DFT results

DFT-r2SCAN run on indium antimonide (P3m1, trigonal), scandium on the indium site (Sc_In), 1 in 18 finished: lattice constant a = 4.626 Å, lattice parameter c = 7.609 Å, avg. dopant–NN distance (4 neighbors) = 2.842 Å, per-atom volume change ΔV/V_0 = 0.159 %
DFT-r2SCAN run on Nb3W4 (R-3m, rhombohedral) finished: lattice constant a = 4.546 Å, lattice parameter c = 19.53 Å, D_calc = 14.45 g cm⁻³, average nearest-neighbor distance = 2.766 Å, separation of the closest pair of atoms = 2.757 Å
DFT-PBEsol run on NbCo6Al5 (Cmmm) finished: lattice constant a = 4.068 Å, b = 12.19 Å, lattice parameter c = 5.714 Å, D_calc = 6.816 g cm⁻³, average nearest-neighbor distance = 2.468 Å, separation of the closest pair of atoms = 2.463 Å
DFT-r2SCAN run on AuCu5Sn4 (P1, triclinic) finished: lattice constant a = 4.117 Å, b = 5.304 Å, lattice parameter c = 8.237 Å
DFT-r2SCAN run on Sc3Ti2TaN6 (C2/m, monoclinic) finished: lattice constant a = 5.343 Å, b = 9.257 Å, lattice parameter c = 5.390 Å
DFT-r2SCAN run on Mn2ZnC (R-3m, rhombohedral) finished: lattice constant a = 2.856 Å, lattice parameter c = 19.16 Å
DFT-r2SCAN run on NbTi2Si2C5 (P3m1, trigonal), germanium on the silicon site (Ge_Si) (site 1 of 2), 1 in 8 finished: lattice constant a = 3.247 Å, lattice parameter c = 13.50 Å, avg. dopant–NN distance (4 neighbors) = 2.007 Å, per-atom volume change ΔV/V_0 = 0.771 %
rVV10 run on Cu2InBi2Se2O4 (I4/mmm, tetragonal), germanium on the indium site (Ge_In), 1 in 4 finished: lattice constant a = 3.884 Å, lattice parameter c = 24.95 Å, avg. dopant–NN distance (8 neighbors) = 2.309 Å, per-atom volume change ΔV/V_0 = -0.591 %
DFT-r2SCAN run on CaYPt2 (Fm-3m, cubic) finished: lattice constant a = 6.929 Å, D_calc = 10.36 g cm⁻³, average nearest-neighbor distance = 3.000 Å, separation of the closest pair of atoms = 3.000 Å
DFT-r2SCAN run on CoPdGe2Si2 (R3m, rhombohedral), tin on the silicon site (Sn_Si) (4-fold site), 1 in 8 finished: lattice constant a = 3.917 Å, lattice parameter c = 21.14 Å, avg. dopant–NN distance (4 neighbors) = 2.607 Å, per-atom volume change ΔV/V_0 = 3.074 %
DFT-r2SCAN run on Y2AgAl8 (Cmmm, orthorhombic) finished: lattice constant a = 6.104 Å, b = 6.113 Å, lattice parameter c = 11.20 Å
DFT-r2SCAN run on Zr2NiSi2 (C2/m), Sb substituting for Si (4-fold site), 1 in 12 finished: lattice constant a = 9.870 Å, b = 3.909 Å, lattice parameter c = 9.564 Å, avg. dopant–NN distance (4 neighbors) = 2.540 Å, per-atom volume change ΔV/V_0 = 2.049 %
DFT-r2SCAN run on La4AgZn2Al (C2/m) finished: lattice constant a = 9.265 Å, b = 16.09 Å, lattice parameter c = 9.264 Å, D_calc = 6.271 g cm⁻³, average nearest-neighbor distance = 3.239 Å, interaxial angle β in the conventional cell = 109.1 °
DFT-r2SCAN run on Ag5Al3 (R3m, rhombohedral), gallium on the aluminum site (Ga_Al) (site 1 of 3), 1 in 12 finished: lattice constant a = 2.924 Å, lattice parameter c = 54.10 Å, avg. dopant–NN distance (12 neighbors) = 2.848 Å, per-atom volume change ΔV/V_0 = 0.041 %
DFT-r2SCAN run on cadmium telluride (P4_2/mnm, tetragonal) finished: lattice constant a = 7.973 Å, lattice parameter c = 4.672 Å, D_calc = 5.368 g cm⁻³, average nearest-neighbor distance = 2.817 Å, separation of the closest pair of atoms = 2.817 Å [measured: CdTe (F-43m): density = 5.86 g/cm³ (300 K)]
r2SCAN+D3(BJ) run on Hf3Sn2S7Se3 (P3m1), Sb substituting for Se (site 3 of 3), 1 in 9 finished: lattice constant a = 3.685 Å, lattice parameter c = 30.37 Å, avg. dopant–NN distance (3 neighbors) = 2.876 Å, per-atom volume change ΔV/V_0 = 0.778 %
DFT-r2SCAN run on ZrTiGe2O8 (P2, monoclinic), aluminum on the germanium site (Al_Ge) (site 1 of 2), 1 in 4 finished: lattice constant a = 4.633 Å, b = 5.357 Å, lattice parameter c = 4.925 Å, avg. dopant–NN distance (6 neighbors) = 1.919 Å, per-atom volume change ΔV/V_0 = 0.186 %
DFT-r2SCAN run on Ba4LaO5 (I4, tetragonal), nitrogen on the oxygen site (N_O) (next to 5 Ba and 1 La), 1 in 15 finished: lattice constant a = 8.656 Å, lattice parameter c = 5.472 Å, avg. dopant–NN distance (6 neighbors) = 2.735 Å, per-atom volume change ΔV/V_0 = 1.065 %
DFT-r2SCAN run on TaNbV2N4 (P-6m2, hexagonal), hafnium on the tantalum site (Hf_Ta), 1 in 4 finished: lattice constant a = 2.886 Å, lattice parameter c = 10.73 Å, avg. dopant–NN distance (6 neighbors) = 2.215 Å, per-atom volume change ΔV/V_0 = 0.584 %
DFT-HSE06 run on Cu2HgSiS4 (Pmn21) finished: lattice constant a = 7.634 Å, b = 6.512 Å, lattice parameter c = 6.289 Å, D_calc = 5.141 g cm⁻³, average nearest-neighbor distance = 2.235 Å, average distance from Cu to its 4 nearest neighbors = 2.334 Å [measured: a = 7.592, b = 6.484, c = 6.269 Å (cell quoted from ICSD entry 627928, on the paper's own axes), density = 5.218 g/cm³ (wurtz-stannite, 300 K, X-ray)]
DFT-r2SCAN run on Hf3Ta2NbC6 (P3m1, trigonal) finished: lattice constant a = 3.217 Å, lattice parameter c = 15.76 Å
DFT-r2SCAN run on Ba4Ge2O (P2_1/m, monoclinic), aluminum on the germanium site (Al_Ge) (site 1 of 2), 1 in 8 finished: lattice constant a = 7.951 Å, b = 7.446 Å, lattice parameter c = 8.589 Å, average distance from the impurity site to its closest neighbour = 2.636 Å, per-atom volume change ΔV/V_0 = 1.423 %
DFT-r2SCAN run on Sc3Ni4Ge4 (Immm, orthorhombic), arsenic on the germanium site (As_Ge) (9-fold site), 1 in 12 finished: lattice constant a = 3.891 Å, b = 6.567 Å, lattice parameter c = 12.83 Å, avg. dopant–NN distance (9 neighbors) = 2.710 Å, per-atom volume change ΔV/V_0 = -0.139 %
DFT-r2SCAN run on CrIr2Rh (Ama2, orthorhombic) finished: lattice constant a = 4.308 Å, b = 9.384 Å, lattice parameter c = 5.408 Å, D_calc = 16.39 g cm⁻³, average nearest-neighbor distance = 2.654 Å, separation of the closest pair of atoms = 2.652 Å